DFT results

We ran PET-MAD-S 1.6 (machine-learned potential) on CsCl-type CsBr in Pm-3m and found that its volume per atom is 40.4 Å³ per atom.
When ScMnCo in Amm2 is calculated with MACE-MPA-0 (machine-learned potential), the B0 is 135 GPa.
We ran PW91 on L12 Pd3Fe in Pm-3m and found that its lowest Γ-point phonon frequency excluding acoustic modes (imaginary reported as negative) is 134.4 cm^-1.
When hafnium monosilicide in Cmmm is calculated with PET-OMAD-S (machine-learned potential) (remark: without LO-TO splitting), the highest optical phonon frequency at Γ is 331 cm^-1.
We ran PBEsol on tin nitride in P31c (under uniaxial strain of +1.2% in the [1-100] direction) and found that its unit cell dimension a is 9.177 angstrom, its lattice constant c is 6.568 angstrom, its mass density is 5.762 g/cm³, its mean nearest-neighbour distance is 2.032 angstrom, its minimum first-shell distance around Sn is 2.026 angstrom and its distance from tin to the furthest atom in its first coordination sphere is 2.065 angstrom. In experiments on unstrained Sn3N4 (γ, spinel, Fd-3m), the density is 7.42 g/cm³.
We ran PBE on cobalt triantimonide in Im-3 (under uniaxial strain of +1.5% in the [111] direction) and found that its elastic strain energy is 2.019 meV atom⁻¹ and its uniaxial normal stress (compression negative) is 1.854 GPa.
We ran r2SCAN on titanium dioxide in P42/nmc (remark: doubtful: the cell is unstable against strain in DFT) and found that its C11 is 308.4 GPa, its C12 is 346.6 GPa, its C13 is 72.23 GPa, its C33 is 191.1 GPa and its C44 is -59.97 GPa.
We ran rev-vdW-DF2 on VSn2S5Se in P3m1 and found that its DOS near EF (about ±0.2 eV) is 0.248 states/eV per atom, its spin polarisation in the vicinity of the Fermi level is 90.56 % and its maximum site-projected spin moment is 1.169 μ_B.
When Na3SI in Pm-3m is calculated with PBE, the volume per atom is 30.2 Å³ per atom.
When Sr2OCl2 in Cmmm is calculated with mBJ, the conduction-band effective mass is 0.82 m₀.
When GaAlP2 in P3m1 is calculated with PBE+D3(BJ), the volume per atom is 20.2 Å³ per atom.
When RhNi2 in P-3m1 is calculated with MACE-MPA-0 (machine-learned potential), the C44 is 96.50 GPa, the Hill-averaged Poisson ratio is 0.297, the polycrystalline longitudinal elastic wave velocity vl is 6.020 km s⁻¹, the polycrystalline transverse sound velocity is 3.235 km s⁻¹ and the θD^el is 466.1 K.
We ran TPSS on zinc blende gallium arsenide and found that its volume per atom is 23.3 Å³ per atom. Experiment gives it a volume of 22.59 Å³/atom (diffraction).
We ran MACE-MPA-0 (machine-learned potential) on CsAuBr2Cl in Cm ([100]–[010] shear strain: +1.12%) and found that its elastic strain energy is 0.017 meV atom⁻¹ and its tangential stress is 0.020 GPa.
We ran r2SCAN on thallium monoselenide in I4/mcm (fixed TlTe cell) and found that its mean nearest-neighbour distance is 3.014 angstrom and its d_avg (Se site to first-shell neighbours) is 2.878 angstrom.
When 2H-tungsten diselenide is calculated with GW (G0W0@PBE) (remark: doubtful), the calculated smallest direct gap is 2.058 eV. In experiments on WSe2 (P63/mmc), the smallest direct gap is 1.69 eV (as the energy of the A exciton, extrapolated to 0 K, by reflectance contrast spectroscopy, on a flake 20 nm thick).
We ran HSE06@PBE on magnesium metastannate in R3c (under an applied pressure of 5 GPa) and found that its calculated smallest direct gap is 4.474 eV.
When WReSeTe3 in Pm is calculated with optB88-vdW, the formation enthalpy is -0.07 eV per atom.
When CsBiSeTe in Pmm2 is calculated with SevenNet-l3i5 (machine-learned potential) (remark: without LO-TO splitting), the highest optical phonon frequency at Γ is 117 cm^-1.
We ran PBEsol on YSc2In2N5 in R3m (+1.5% uniaxial strain along [11-20], other dimensions held) (remark: doubtful) and found that its conduction-band effective mass is 0.55 m₀.
We ran rev-vdW-DF2 on MgTiS3 in P4mm (remark: doubtful) and found that its conduction-band effective mass is 0.53 m₀.
When W4Mo3N7 in P-6m2 (-2.4% (11-20) biaxial strain) is calculated with r2SCAN, the volume per atom is 9.9 Å³ per atom.
We ran HSE06@PBE on GaB2Al3P6 in P31m and found that its calculated Eg is 1.68 eV.
When antimony trisulfide in R-3m (under biaxial strain of -1.5% in the (0001) plane, other dimensions fixed) is calculated with PBE+D3(BJ), the mean nearest-neighbour distance is 2.690 angstrom, the minimum first-shell distance around S is 2.650 angstrom and the distance from sulfur to the furthest atom in its first coordination sphere is 2.854 angstrom.